First-principles data

At the r²SCAN+rVV10 level, CdTlCl3 (Cmcm) shows a theoretical density of 5.45 g/cm³, a formation energy with respect to competing phases of 7 meV/atom and a cohesive energy of 2.90 eV atom⁻¹. In experiments on CdTlCl3 (phase not stated), the density is 5.31 g/cm³.
At the DFT (r2SCAN) level, CuAcGe (P63/mmc) shows a magnetic moment per atom of 0.00 μB/atom.
According to hybrid DFT (HSE06), TaZn2TlO6 (R3) has a calculated E_gap of 3.35 eV.
At the DFT (r2SCAN) level, the Cu7Sc2Ba2 (0001) surface (P-3m1) shows a surface formation energy of 0.18 J m-2.
At the DFT (r2SCAN) level, Na2BH4Cl (P-4m2) shows a calculated minimum direct band gap of 6.55 eV.
According to r²SCAN+rVV10, Ir4Ba3Sb4 (I-43m) has a theoretical density of 9.95 g/cm³, a formation energy with respect to competing phases of 183 meV/atom, a cohesive energy of 4.94 eV atom⁻¹ and a total density of states (TDOS) at E_F of 0.48 per eV per atom.
At the r²SCAN+rVV10 level, YGaBr (P-3m1) shows a theoretical density of 5.14 g/cm³, a formation energy with respect to competing phases of -44 meV/atom, a cohesive energy of 4.38 eV atom⁻¹ and a total density of states (TDOS) at E_F of 0.18 per eV per atom.
According to DFT-PBEsol, Rh4LaCsAs4 (P4/mmm) has a formation energy of -0.75 eV atom⁻¹.
According to DFT (r2SCAN), CdSb2O4 (C2/m) has a magnetic moment per atom of 0.00 μB/atom.
At the r²SCAN+rVV10 level, the PtTi3 (221) surface (Pm-3n) shows a surface formation energy of 2.54 J m-2.
At the RPBE level, the AlRu2Gd2 (11-1) surface (C2/c) (remark: on (11−1), nearest to Ru) shows a RPBE activation energy for N2 dissociation from the gas phase of 0.27 eV, a dissociation barrier of adsorbed N2 (RPBE) of 1.33 eV, a DFT-RPBE transition state energy for dissociative chemisorption of N2 of 0.27 eV and a RPBE dissociative adsorption energy of N2 (adjacent fragments) of -1.28 eV.
At the r²SCAN+rVV10 level, Li8HgCd3Cl16 (Pm) shows a calculated minimum direct band gap of 3.03 eV.
At the DFT (r2SCAN) level, portlandite CaO2H2 shows an average volume per atom of 10.8 Å^3/atom. Measurements on it find a volume of 10.96 Å³/atom (diffraction).
At the VASP (RPBE) level, Pt/Ir(111) at 300 °C and 10000 Pa shows a lowest energy of exchange with the subsurface layer of 0.46 eV, a barrier for the reaction of atomic oxygen with atomic hydrogen of 1.02 eV, a ΔE‡(OH + H) of 0.60 eV and a log₁₀ of the cleaning time t_clean in s of -3.16.
At the RPBE energies in a Boltzmann average over cells with 0 to 3 CO level, the Pt/Ru(0001) surface (T = 90 °C) shows a CO* coverage of 0.035 ML.
According to DFT-PBE, L10 AuCu (P4/mmm) has an average volume per atom of 15.0 Å^3/atom. Measurements on it find a volume of 14.39 Å³/atom (diffraction).
According to hybrid DFT (HSE06), Ca5Sb3F (Pnma) has a calculated E_gap of 1.62 eV.
According to r²SCAN+rVV10, MgSb2Te4 (C2/m) has a magnetic moment per atom of 0.00 μB/atom.
At the DFT (r2SCAN) level, the Mo6ZnS8 (1-10) surface (P1) shows a surface formation energy of 0.53 J m-2.
At the DFT (r2SCAN) level, the PaON (101) surface (P4/nmm) shows an ionization energy of 5.41 eV.
According to r²SCAN, against HSE06's band edges, an interstitial H atom in InLi3O3 (R-3) has a depth of the hydrogen interstitial donor level below the conduction band edge of 0.12 eV, an acceptor energy level E_A measured from the top of the valence band of 4.65 eV and an ionization energy of the deepest defect level, measured from the nearer band edge of 0.12 eV.
At the DFT (r2SCAN) level, Zn2RhMg (I4/mmm) shows a theoretical density of 7.51 g/cm³, a formation energy with respect to competing phases of 18 meV/atom, a cohesive energy of 2.93 eV atom⁻¹ and a total density of states (TDOS) at E_F of 0.35 per eV per atom.
At the rev-vdW-DF2 level, BiPbO2I (I4mm) shows a formation energy of -1.18 eV atom⁻¹.
At the DFT code (r²SCAN) level, GaN grown in a hydrogen ambient (10^−1 bar, 1150 °C, anion share 1) with Mg at a doping level of 10^16.5 cm⁻³ and given a post-growth anneal at 800 °C (remark: hydrogen from H2 or its compound with the anion, whichever gives it the lower chemical potential) shows a Fermi level at 300 K of 0.230 eV.